Calculated properties

CsN3O4 (Pca2_1), (100) slab, O-terminated, with Cs and N beneath, from the bulk band edges
functional: HSE06 hybrid DFT
ionization energy: 7.37 eV

O8Ta2Zn3 (C2/c), (110) slab, terminated by 2 O, with Zn beneath, from the bulk band edges
functional: HSE06 hybrid DFT
ionization energy: 8.47 eV

Se2Si (P2_1/c), (100) slab, terminated by 2 Se, with Si beneath, from the bulk band edges
functional: HSE06 hybrid DFT
ionization energy: 6.44 eV

Ca4FeN4 (Ibca), (011) slab, N-terminated, with half a layer of N, Ca, Fe, Ca, Ca, 2 N, 2 Ca and N beneath, from the bulk band edges
functional: r2SCAN meta-GGA
ionization energy: 3.40 eV

Cu2GaAlS4 (I-4), (101) surface, ending in Cu over S, Cu, S and Ga, from the bulk band edges
functional: HSE06 hybrid DFT
ionization energy: 5.97 eV

C10H8CoN8O2 (P-1), (100) slab, O2H2-terminated, with H beneath, from the bulk band edges
functional: r2SCAN+rVV10
ionization energy: 4.70 eV

ordered ZrSe0.5S1.5 (Pmn2_1), (001) slab, Se-terminated, with S beneath, from the bulk band edges
functional: r2SCAN+rVV10
ionization energy: 6.51 eV
expt.: ZrSe0.5S1.5 (alloy, P-3m1): ionisation energy 6.74 eV ((001) face, photoemission threshold)

Bi2GeS4 (R-3m), (0001) slab, S-terminated, with Bi beneath, from the bulk band edges
functional: HSE06 hybrid DFT
ionization energy: 6.27 eV